Pd3AuCu4 in Pmm2 (-3% uniaxial strain along [001]) was studied in PBEsol, where its unit-cell edge length a equals 3.891 Å, its b-axis lattice constant equals 5.318 Å, its lattice constant c equals 5.115 Å, its ρ equals 12.09 g/cc, its average nearest-neighbor distance equals 2.523 Å and its shortest Cu nearest-neighbour distance equals 2.502 Å.
In the lab, unstrained CuCl (F-43m) shows a highest zone-centre phonon of 173 cm⁻¹ (single crystal, 80 K, Raman). zinc-blende CuCl (-0.75% biaxial strain in the (110) plane) was studied in GFN1-xTB (tight binding) (remark: without LO-TO splitting), where its top zone-centre optical mode equals 221 cm-1.
KAgBr2 in P-3m1, #164 (+1.5% biaxial strain in the (0001) plane, other dimensions held) was studied in CHGNet 0.3.0 (machine-learned potential), where its E(ε) − E(0) equals 1.387 meV per atom and its mean in-plane stress σ_∥ (positive = tensile) equals 0.455 GPa.
PbGe2SnTe5 in P3m1 (+3% biaxial strain in the (0001) plane) was studied in rev-vdW-DF2, where its electronic density of states near the Fermi level (within about 0.2 eV) equals 0.501 states/eV per atom, its E(ε) − E(0) equals 8.087 meV per atom and its mean in-plane stress σ_∥ (positive = tensile) equals 1.333 GPa.
Within PW91, ScGaO3 in R3c (remark: doubtful) is found to have an orientationally averaged effective hole mass (harmonic average) of 1.958 mₑ.
Ca2ScBiO6 in P4/mmm was studied in PBE (remark: doubtful: the gap is so narrow that the bands may be crossed or inverted), where its calculated bandgap energy equals 0.1 eV.
In experiments on LiIn (Fd-3m), the volume is 19.53 Å³/atom (diffraction). Within r2SCAN, LiIn in Pm-3m, #221 is found to have an average volume per atom of 19 Å³ per atom.
L11 PtCu in R-3m (+2% biaxial strain in the (0001) plane) was studied in BLYP (remark: doubtful), where its E(ε) − E(0) equals 8.459 meV per atom.
SrGeTeS6 in P312, #149 was studied in PBE, where its average volume per atom equals 26 Å³ per atom.
SnGeSi14 in P-42m, #111 was studied in r²SCAN+rVV10+SOC, where its electron effective mass equals 0.27 mₑ.
When unstrained AlN (2H, P63mc) is measured, the band gap is 6.2 eV (300 K). wurtzite AlN in P63mc (+1.2% shear strain between [0001] and [11-20]) was studied in PW91, where its calculated E_g (direct) equals 4.066 eV.
Within r2SCAN, Ti2TaVSi4 in Pmmm, #47 (+1.5% uniaxial strain along [010]) is found to have an average volume per atom of 15 Å³ per atom.